First-principles data

Within PBEsol, InAlO3 in R3m is found to have a calculated min. direct gap of 2.396 eV.
TiSi6C7 in R3m ([0001] axis strained by +1.5%, remaining dimensions unchanged) was studied in rSCAN, where its calculated min. direct gap equals 1.627 eV.
α-GeSe in Pnma (-2.4% biaxial strain in the (100) plane, other dimensions held) was studied in GW (G₀W₀@PBE), where its calculated min. direct gap equals 0.744 eV. When unstrained GeSe (Pnma) is measured, the smallest direct gap is 1.15 eV (single crystal, room-temperature absorption).
Within RPBE, an ultrathin sheet of WMoS4 (biaxial in-plane strain ε = +1.5%) is found to have a calculated min. direct gap of 1.591 eV.
rock salt caesium chloride in Fm-3m was studied in GW (G₀W₀@LDA), where its calculated min. direct gap equals 7.724 eV. When CsCl (Pm-3m) is measured, the band gap is 8.2 eV.
2H-chromium diselenide (-2% equibiaxial strain in (0001)) was studied in PBE0, where its calculated min. direct gap equals 2.053 eV. Experimentally, CrSe2 (1H (trigonal prismatic) monolayer, P63/mmc) has a band gap of 0.75 eV (monolayer, film, nanostructure, scanning tunneling spectroscopy).
Cd4Se3Te in Cm (+1.12% shear strain between [010] and [100]) was studied in r2SCAN, where its calculated min. direct gap equals 0.807 eV.
Within GW (G₀W₀@PBE), Al2SeS in Pmn21 is found to have a calculated min. direct gap of 2.807 eV.
zircon-type bismuth vanadium tetraoxide (-1.2% strain applied along the [110] axis) was studied in PBE, where its calculated min. direct gap equals 2.642 eV.
hafnium titanate in Pmn21 (at a pressure of 2 GPa) was studied in PBE, where its calculated min. direct gap equals 2.183 eV.
Within LDA (VWN), cadmium monosulfide in P63/mmc is found to have a calculated min. direct gap of 0.355 eV. Experimentally, CdS (P63mc) has a band gap of 2.4 eV (295 K).
Within r2SCAN, GeSnO4 in Cmmm is found to have a calculated min. direct gap of 1.727 eV.